At the PET-OMat-S (machine-learned potential) level, Ge4BiSb3Se10 in Pm shows a maximum zone-centre phonon frequency ω_max of the modelled cell of 203.4 cm^-1 and an E_mix (ref. Ge₂Sb₂Se₅ and Ge₂Bi₂Se₅, both Cm) of 0.678 meV/atom. According to PBE, Ta₄ZrC₅ in R3̄m has a DOS near E_F (about ±0.4 eV) of 0.290 states/eV per atom. At the PBEsol level, the PbGeCSi(112̄0) surface in R3m (film 7.7 angstroms in thickness) (remark: doubtful: it includes the strain energy of another functional's geometry) shows a surface energy per unit area of 0.89 J/m2. At the PET-OMat-S (machine-learned potential) level, CrMo₃N₄ in P3̄m1 (remark: without LO-TO splitting) shows a highest-frequency Γ mode without LO–TO splitting of 590 cm^-1. At the HSE06@PBE level, the Ta₂MgO₆(1 0 0) surface in P4₂/mnm (film 9.5 angstroms in thickness) shows a calculated band-gap energy of 5.23 eV. Experimentally, bulk Ta2MgO6 (P42/mnm) has a band gap of 4.28 eV (absorption edge in optical transmission). At the rev-vdW-DF2 level, an isolated sheet of MoTiTe₄ in C2/m (1L) shows a workfunction of 5.24 eV. At the PBEsol level, neutral carbon at an interstitial site in rock-salt HfN in Fm3̄m (supercell size: 32 atoms, chemical potential limit: Hf-rich) (remark: doubtful: it includes the strain energy of another functional's geometry) shows a defect formation enthalpy ΔH_f of 3.85 eV. At the PBEsol level, Ga substituting for Zn (site 2 of 2) in MgZnO2 in P3m1 (12.5% Ga) shows a lattice constant a of 3.269 Å, a c lattice constant of 10.34 Å, an average distance from the impurity site to the 4 nearest atoms of 1.903 Å and a relative change in volume per atom of 0.790 %. At the r²SCAN level, Al₃NiPd in P3m1 shows a DOS near E_F (about ±0.4 eV) of 0.241 states/eV per atom. According to MACE-MPA-0 (machine-learned potential), NbTaY₂O₈ in C2 has a shear modulus (VRH average) of 62.60 GPa and a modulus of elasticity (Hill average) of 163.6 GPa. According to PW91, an oxygen-for-nitrogen substitution (site 2 of 6) in WTaN₂ in Pmm2 (16.7% O-doped) has a DOS near E_F (about ±0.4 eV) of 0.452 states/eV per atom. According to PBE, AgPt in P6̄m2 has a calculated band-gap energy of 0.00 eV. According to EAM (force field), AgCo₂ in I4/mmm has a minimum optical phonon frequency ω_min at the Γ point (imaginary modes negative) of 124.0 cm^-1. According to HSE06, the neutral selenium vacancy (next to 3 Ga) in GaYSe₃ in P3m1 (supercell of 35 atoms) has a calculated width of the largest electronic gap close to E_F of 1.177 eV and a calculated HOMO-LUMO gap of 1.177 eV. According to PBEsol, CuAl in P6̄m2 has a DOS near E_F (about ±0.2 eV) of 0.240 states/eV per atom. According to TPSS, a sulfur-for-tellurium substitution (site 3 of 3) in a sheet of Sb₄Se₃Te₃ (1 out of 6) (remark: doubtful) has an E_vac − E_VBM of 5.18 eV.